crystal  space group  case  method  remark  result  experimental value
ordered Cd$_{0.75}$Zn$_{0.25}$O  P$\bar{4}$3m, #215  -  AM05  -  volume 15.2 Å³/atom  -
ordered Mg$_{0.25}$Hg$_{0.75}$O  I4/mmm, #139  -  PBEsol+D3(BJ)  -  density of states within about 0.2 eV of the Fermi level 0.091 states/eV per atom  -
Nb$_4$CN$_3$  Fmm2, #42  -  rev-vdW-DF2  -  computed band gap 0.00 eV  -
ZnGaAlS$_2$O$_2$  C2, #5  +1% isotropic strain within the (001) plane  HSE06  -  volume 16.8 Å³/atom  -
NaLi$_2$Sb  R3m, #160  -  PET-OMat-S (machine-learned potential)  without LO-TO splitting  highest zone-center phonon frequency 386 cm-1  -
orthorhombic perovskite YInO$_3$  -  at a pressure of 1.5 GPa  PET-MAD-S 1.6+D3(BJ) (machine-learned potential)  -  volume 12.7 Å³/atom  YInO3 (P63cm) at ambient pressure: volume 13.86 Å³/atom (diffraction)
ordered Hg$_{0.4}$Zn$_{0.6}$S$_{0.4}$Se$_{0.6}$  R3m, #160  -  PET-OMat-S (machine-learned potential)  -  bulk modulus 53 GPa  -
Hf$_2$PdIn  P4/mmm, #123  -  r²SCAN  -  phonon-limited resistivity at 300 K 33.7 μΩ cm  -
TiNiSi  P-62m  -  MACE-MPA-0 (machine-learned potential)  -  volume 13.2 Å³/atom  TiNiSi (Pnma): volume 13.19 Å³/atom (diffraction)
CdZn$_2$S$_3$  P3m1, #156  at a pressure of 1.5 GPa  PET-OMat-S (machine-learned potential)  without LO-TO splitting  highest zone-center phonon frequency 334 cm-1  -
NbVN  P31m  -  MACE-MPA-0 (machine-learned potential)  without LO-TO splitting  highest zone-center phonon frequency 550 cm-1  -
Mg$_2$ScAg$_3$  P4/mmm, #123  -  r2SCAN+D3(BJ)-ATM  -  volume 18.4 Å³/atom  -
HfZr$_2$S$_3$Te$_3$  Cm, #8  -  r2SCAN+D3(BJ)  -  lattice constant a 19.72 Å; lattice constant b 3.790 Å; lattice constant c 6.537 Å; density 5.735 g/cm³; mean distance to the nearest neighbour 2.647 Å; β of the conventional cell 95.53 °  -
Zn2Cl3Br  Pmm2  -  HSE06+D3(BJ)  -  computed band gap 4.40 eV  -
CoPtH$_6$  R$\bar{3}$, #148  -  RPA@PBEsol  doubtful: it includes the strain energy of another functional's geometry  formation energy 0.30 eV/atom  -
Y$_2$Pt$_3$Si  R$\bar{3}$m, #166  at the lattice parameters of Y$_2$Rh$_3$Si  r²SCAN  -  mean distance to the nearest neighbour 2.640 Å; mean distance from the Pt site to its 12 nearest neighbours 2.871 Å  -